DFT results

Task: estimate the rev-vdW-DF2 result for GeS4Te (P2/m, no. 10) (at the lattice parameters of SnTeS4).
Answer: calculated band gap 0.00 eV

Task: estimate the AM05 result for 2H-copper(I) chromite (magnetic configuration: parallel).
Answer: calculated band gap 0.83 eV
Experiment gives CuCrO2 (R-3m) a band gap of 3.2 eV.

Task: estimate the vdW-DF2 result for La3Mn2N3P2 (I4/mmm, no. 139).
Answer: density of states within about 0.2 eV of the Fermi level 0.273 states/eV per atom, spin polarisation near the Fermi level -8.51 % and largest spin moment on one atom 1.668 μB

Q: What does DFT-PBEsol give for Ir5Ni2Pt3 (Cm, no. 8) (Cm ordering, 55% unlike pairs)?
A: The density of states within about 0.2 eV of the Fermi level is 1.357 states/eV per atom and the energy relative to the Cm order with 52% unlike pairs is 15.07 meV/atom.

Q: What does PET-OMAD-S (machine-learned potential) give for AlAs2B4P3 (Imm2, no. 44)?
A: The elastic Debye temperature is 663.2 K.

Task: estimate the DFT (r2SCAN) result for Sc4MnPd2Zn (R-3m).
Answer: formation energy -0.46 eV/atom

Task: estimate the MS1 result for CoNi2Zn (P4/mmm).
Answer: density of states within about 0.2 eV of the Fermi level 0.645 states/eV per atom, mean Fermi velocity 3.786 10⁵ m/s, spin polarisation near the Fermi level -52.37 % and largest spin moment on one atom 2.023 μB

Q: What does DFT (r2SCAN) give for AgIr2Ru4 (Imm2, no. 44)?
A: The lattice constant a is 2.711 Å, the lattice constant b is 3.811 Å, the lattice constant c is 19.32 Å, the density is 14.91 g/cm³, the mean distance to the nearest neighbour is 2.654 Å and the shortest distance from Ag to its first shell of neighbours is 2.711 Å.

Task: estimate the DFT-PBEsol result for Ba2O9SrTi3 (Cm, no. 8).
Answer: calculated band gap 2.08 eV

Q: What does hybrid DFT (HSE06) give for As3BiK6Na6 (Cm, no. 8)?
A: The calculated smallest direct gap is 0.502 eV.

Q: What does rVV10 give for gray As (R-3m) (+2% uniaxial strain along [1-100], other dimensions held)?
A: The energy relative to the unstrained cell is 3.496 meV/atom and the uniaxial stress, positive in tension is 2.363 GPa.

Q: What does DFT-PBEsol give for Ag3Ba2SrAsSb2 (Amm2)?
A: The formation energy is -0.66 eV/atom.

Task: estimate the DFT-PBEsol result for As2In4PSb (P-4m2, no. 115).
Answer: formation energy -0.14 eV/atom

Q: What does WC give for C2GaPbSc4 (P-6m2, no. 187)?
A: The density of states within about 0.2 eV of the Fermi level is 0.341 states/eV per atom.

Q: What does DD-r²SCANH give for Cs2KCrBrCl5 (I4mm)?
A: The net magnetic moment is 0.30 μB/atom.

Q: What does WC give for CuNV3 (Pm-3m, no. 221) (at the lattice parameters of Co3CuN)?
A: The density of states within about 0.2 eV of the Fermi level is 0.880 states/eV per atom.

Q: What does DFT-PBEsol give for LiSbSe2 (R-3m, no. 166)?
A: The density is 5.312 g/cm³, the mean distance to the nearest neighbour is 2.798 Å, the lattice constant a is 4.006 Å, the lattice constant c is 19.34 Å and the mean distance from the Li site to its 6 nearest neighbours is 2.777 Å.

Task: estimate the PET-OMat-S+D3(BJ) (machine-learned potential) result for magnesium thioaluminate (R-3m, no. 166).
Answer: volume 20.2 Å³/atom
Experimentally, MgAl2S4 (Pnma) has a volume of 19.10 Å³/atom (diffraction).

Task: estimate the DFT-PBEsol result for ZrTa2Ti3Sn3 (Amm2) (on the lattice of Hf2ZrTi3Sn3).
Answer: bulk modulus 113 GPa

Q: What does r²SCAN+rVV10 give for Al6CoRh5 (Cmmm, no. 65)?
A: The formation energy is -1.04 eV/atom.

Q: What does WC give for CaGaPt2Y (Imm2, no. 44)?
A: The calculated band gap is 0.00 eV.

Q: What does evGW@r²SCAN give for ClCr2ISe2 (Pmm2, no. 25) (+2% isotropic strain within the (001) plane)?
A: The calculated band gap is 1.87 eV.

Q: What does DFT (r2SCAN) give for Al4SSe4Te (Pmm2, no. 25) (+3% isotropic strain within the (100) plane)?
A: The lattice constant a is 7.072 Å, the lattice constant b is 7.353 Å, the lattice constant c is 11.34 Å, the density is 3.285 g/cm³, the mean distance to the nearest neighbour is 2.385 Å and the shortest distance from Al to its first shell of neighbours is 2.215 Å.

Task: estimate the DFT-PBEsol result for Cd3PbS3Te (R3m, no. 160).
Answer: hole mass (harmonic mean over directions) 0.491 m_e